Calculated properties

| crystal | symmetry | case | theory | remark | volume [Å³ per atom] | expt. |
|---|---|---|---|---|---|---|
| Mo-Pd compound MoPd₂ | No. 63 | - | DFT-r2SCAN | - | 14.9 | - |
| PbH₃Br | No. 36 | at 7.5 GPa | HSE06+D3 | - | 14.6 | - |
| In3Ga2P4As | I-4m2 | at 3 GPa | GFN1-xTB (tight binding) | - | 23.8 | - |
| Ni6In2SnSb | Pmm2 | - | PET-OMat-S (machine-learned potential) | - | 15.8 | - |
| beta-nickel diarsenide | - | - | PET-OMat-S (machine-learned potential) | - | 16.6 | volume = 16.29 Å³/atom (diffraction) |
| zinc-blende beryllium monosulfide | - | +1.5% biaxial strain in the (111) plane | optPBE-vdW | - | 15.0 | - |
| SrCaFeGeO6 | P42/mmc | - | DFT-r2SCAN | - | 10.9 | - |
| ZnY₂SiN₄ | No. 121 | - | DFT-PBEsol | - | 13.9 | - |
| Sc₆Bi₂SbTe₃ | No. 12 | -4.5% biaxial strain in the (001) plane | DFT-r2SCAN | - | 24.9 | - |
| rubidium magnesium chromium iodide (RbMgCrI₆) | No. 149 | - | PET-OMat-S (machine-learned potential) | - | 43.6 | - |
| Mg-La-Co-Pd compound Mg₃La₃CoPd₂ | No. 189 | - | DFT-PBEsol | - | 22.4 | - |
| AgNCO | No. 6 | Pm order with 100% unlike pairs | rVV10 | - | 14.9 | - |
| magnesium tetraboride | No. 62 | +3.6% biaxial strain in the (001) plane | MS-PBEl | - | 9.4 | unstrained MgB4 (Pnma): volume = 9.04 Å³/atom (diffraction) |
| Sr-Mg-Ag-Bi compound Sr₃Mg₂Ag₂Bi₄ | No. 164 | +2.4% biaxial strain in the (0001) plane | vdW-DF2 | - | 35.4 | - |
| ZnCu2Al3 | P4/mmm | - | DFT-r2SCAN | - | 13.9 | - |
| hafnium aluminum germanide (HfAlGe) | No. 63 | +1.5% biaxial strain in the (001) plane | SOGGA | - | 17.5 | - |
| Bi2S2ICl | P3m1 | - | r²SCAN+D3(BJ) | - | 30.4 | - |
| In₃Ga₂P₂As₃ | No. 8 | - | DFT-r2SCAN | - | 25.0 | - |
| In₂Al₃AsP₄ | No. 160 | -1.6% biaxial strain in the (0001) plane | DFT-r2SCAN | - | 22.5 | - |
| H₈N₂ClF | No. 216 | at 5 GPa | DFT-HSE06 | - | 7.1 | - |
| manganese(II) pyrovanadate | No. 15 | - | PET-OMat-S (machine-learned potential) | - | 14.9 | Mn2V2O7 (C2/m): volume = 12.85 Å³/atom (diffraction) |
| Mn3Ge | P63/mmc | - | SOGGA | - | 11.4 | - |
| Au-Al compound Au₅Al | No. 123 | -0.8% biaxial strain in the (001) plane | DFT-HSE06 | doubtful: it relaxed to a cell whose proportions differ from the given one's by over 8% | 17.0 | - |
| C3Se8 | P-1 | at 1 GPa | r²SCAN+D3(BJ) | - | 22.4 | - |
| lead(IV) fluoride | No. 15 | - | CHGNet 0.3.0+D3(BJ) (machine-learned potential) | - | 13.0 | PbF4 (I4/mmm): volume = 14.48 Å³/atom (diffraction) |
| Co-Pd-Zn compound CoPd₂Zn | No. 99 | - | DFT-r2SCAN | - | 13.5 | - |
| copper(II) hexafluorotitanate | No. 87 | - | SevenNet-l3i5 (machine-learned potential) | - | 14.9 | - |
| Sc₃Te₂Se₂ | No. 12 | - | DFT-PBEsol | - | 24.2 | - |
| Zn3CrO6 | R3 | - | DFT-r2SCAN | - | 10.6 | - |
| ZnCd2S2Se | I4mm | - | DFT-PBEsol | - | 19.5 | - |
| hafnium zirconium oxide (Hf₃ZrO₈) | No. 115 | -2% biaxial strain in the (110) plane | optB88-vdW | - | 11.0 | - |
| C15b MgCu₄Sn | - | -1.5% uniaxial strain along [001] | DFT-r2SCAN | - | 14.2 | - |